DFT results

Zr2TiNb6 intermetallic (Fmmm) by DFT-PBEsol (remark: doubtful: it relaxed to a cell whose proportions differ from the given one's by over 8%) → DOS within ~0.4 eV of EF 1.439 states/eV per atom, maximum phonon frequency at Γ (simulation cell) 188.6 cm^-1, enthalpy of mixing ΔH_mix from the I4/mmm end members TiNb2 and ZrNb2 12.31 meV atom⁻¹
MnPt (Pmma) by OFR2 → calculated band gap 0.00 eV [lab value: MnPt (P4/mmm): band gap = 0 eV (metallic, no gap)]
ordered LaZnGe0.5Sn0.5 (P-6m2) by DFT-PBEsol → elastic constant C33 95.25 GPa, elastic constant C44 54.08 GPa, Drude plasma energy ħω_p averaged over directions 3.404 eV, in-plane Drude plasma frequency 3.706 eV, Drude ħω_p (c-axis component) 2.699 eV, directionally averaged resistivity–mean free path product 16.78 10⁻¹⁶ Ω m²
thallium palladium mercury chloride (Tl2PdHgCl6) (C2/m), strained +3% in shear between [001] and [010] by DFT-HSE06 → calculated smallest valence-to-conduction band gap at the same k-point 2.933 eV
SrCaAgBi (F-43m) by DFT-r2SCAN → volume 30.1 Å³ per atom
CdGa4As4Te (R3m) by PET-OMat-S+D3(BJ) (machine-learned potential) → lowest zone-centre optic mode frequency (negative when imaginary) 22.84 cm^-1
ordered Mg1.5Hg0.5MnS3 (P3m1) by PBEsol+SOC (remark: not the ground state) → maximum local spin moment 4.330 μ_B, max. abs. orbital moment on a single atom 0.002 μ_B
indium gallium scandium nitride (InGaSc4N6) (Cm) by DFT (LDA) → calculated band gap 1.49 eV